At the rev-vdW-DF2 level, WMoSe3Te in P3m1, no. 156 (remark: without LO-TO splitting) shows a highest zone-center phonon frequency of 337 cm⁻¹.

According to PET-MAD-S 1.6 (machine-learned potential), a two-dimensional (2D) nanosheet of bismuth selenide (biaxial in-plane strain ε = +1%) has a lowest optical phonon at the zone centre (negative if imaginary) of 33.96 cm⁻¹.

Experimentally, unstrained In2O3 (R-3c) has a volume of 12.61 Å³/atom (diffraction). According to PET-OMat-S (machine-learned potential), corundum-type In2O3 in R-3c (-2% biaxial strain in the (0001) plane) has a volume of 13.0 Å³ per atom.

In the lab, Ni2MnIn (Fm-3m) shows a = 6.07 Å (Cu2MnAl type). According to PBEsol, Ni2MnIn in Fm-3m has a density of 9.010 g/cm³, a mean distance to the nearest neighbour of 2.581 Å, a lattice constant a of 5.960 Å and a mean distance from the In site to its 8 nearest neighbours of 2.581 Å.

According to PET-OMAD-S (machine-learned potential), YSc2InN4 in Pmm2, no. 25 ((001) biaxial strain, ε = +1%) has a volume of 12.5 Å³ per atom.

At the SevenNet-l3i5 (machine-learned potential) level, Ru2CoNiSi8 in R3m shows a lowest optical phonon at the zone centre (negative if imaginary) of 71.73 cm⁻¹.

According to r²SCAN, D019 Ti3Ga in P63/mmc, no. 194 ((0001) biaxial strain, ε_∥ = +1.5%, ε_⊥ = 0) has a theoretical band gap of 0.00 eV.

At the LDA level, PbTi2GeO6 in P4mm, no. 99 (remark: doubtful: it includes the strain energy of another functional's geometry) shows a formation energy of -2.55 eV per atom.

Experimentally, WN (δ, WC-type, P-6m2) has a formation enthalpy of -24.5 kJ/mol, or -0.127 eV/atom (298 K). At the PET-OMat-S (machine-learned potential) level, tungsten mononitride in P63/mmc, no. 194 shows a formation energy of -0.28 eV per atom.

At the MS2 level, SiGeO4 in Pmn21 shows a theoretical smallest direct gap of 2.939 eV.

According to PBEsol, barium calcium tungstate in Fm-3m, no. 225 ((001) biaxial strain, ε = -0.8%) (remark: doubtful) has a mean electron effective mass of 0.79 electron masses.

According to SCAN, BaAg2As2 in I4/mmm, no. 139 ([100] axis strained uniaxially by +4.5%) has a theoretical band gap of 0.00 eV.

At the MS2 level, NbAg in P4/nmm, no. 129 ((001) biaxial strain, ε = +1%) shows a theoretical band gap of 0.00 eV.

At the GFN1-xTB (tight binding) level, Ge9Si in R3m, no. 160 ((10-10) biaxial strain, ε = +3%) shows a volume of 25.0 Å³ per atom.

According to PBEsol, rock-salt niobium carbide ((111) biaxial strain, ε = -4.5%) has a density of states within about 0.2 eV of the Fermi level of 0.346 states/eV per atom, a mean Fermi velocity of 8.350 10⁵ m/s, an energy relative to the unstrained cell of 91.49 meV/atom and a mean in-plane stress, positive in tension of -31.67 GPa.

According to HSE06@PBE, YGa2AlN4 in Pm, no. 6 has a theoretical smallest direct gap of 2.840 eV.